crystal	space group	lab value	theory	E_f [eV atom⁻¹]
Ga2SiO5	Pnnm	-	optB86b-vdW	-2.3
mercury beryllium fluoride (HgBeF₄)	No. 14	-	r²SCAN	-2.5
GdAg8Hg15BeB7Se32	P-4	-	r2SCAN+rVV10	-0.2
TlSr₂MnMoReO₁₂	No. 15	-	r²SCAN	-2.2
Hf-Ga compound Hf₅Ga₃	No. 193	formation enthalpy = -363.2 kJ/mol (298 K, direct synthesis calorimetry)	r²SCAN	-0.5
BaSiO3	P212121	formation enthalpy = -1597 kJ/mol (298 K)	r2SCAN+rVV10	-3.3
Ti₅C₄N	No. 166	-	r²SCAN	-1.2
Gd₇TaV₇O₂₉(BO₃)	No. 8	-	HSE	-3.0
ordered Sn₀.₅Si₀.₅OF₂	No. 67	-	r2SCAN+rVV10	-2.7
La-Pd-Pb compound La₂PdPb₆	No. 225	-	r²SCAN	-0.4
BaLa₃W₃ReN₁₂	No. 146	-	r²SCAN	-1.0
Ti₃Si₂N₆	No. 166	-	r²SCAN	-1.6
iron arsenide (Fe₃As)	No. 194	-	r²SCAN	0.0
copper manganese vanadium oxide (CuMnVO₄)	No. 63	-	r²SCAN	-2.0
SbO₂(NO₃)	No. 14	-	rev-vdW-DF2	-0.8
indium gallium iridium oxide (In₈Ga₂₃IrO₄₈)	No. 1	-	HSE	-1.8
WPN	No. 156	-	HSE	-0.4
Nd-Th-Pt compound Nd₂ThPt₂	No. 148	-	r²SCAN	-1.0
palladium hafnium tin oxide (PdHf₁₈Sn₅O₄₈)	No. 5	-	B3LYP	-3.2
tantalum niobium antimonide (TaNb₂Sb)	No. 129	-	r2SCAN+rVV10	-0.1
strontium neodymium oxide (Sr₂Nd₂O₅)	No. 63	-	r²SCAN	-3.3
Ge₂S₃	No. 14	-	r²SCAN	-0.3
Na₂Ca₄(O₂)₅	No. 14	-	r²SCAN	-1.9
mercury tin selenide (HgSn₁₃Se₂₆)	No. 148	-	r2SCAN+rVV10	-0.4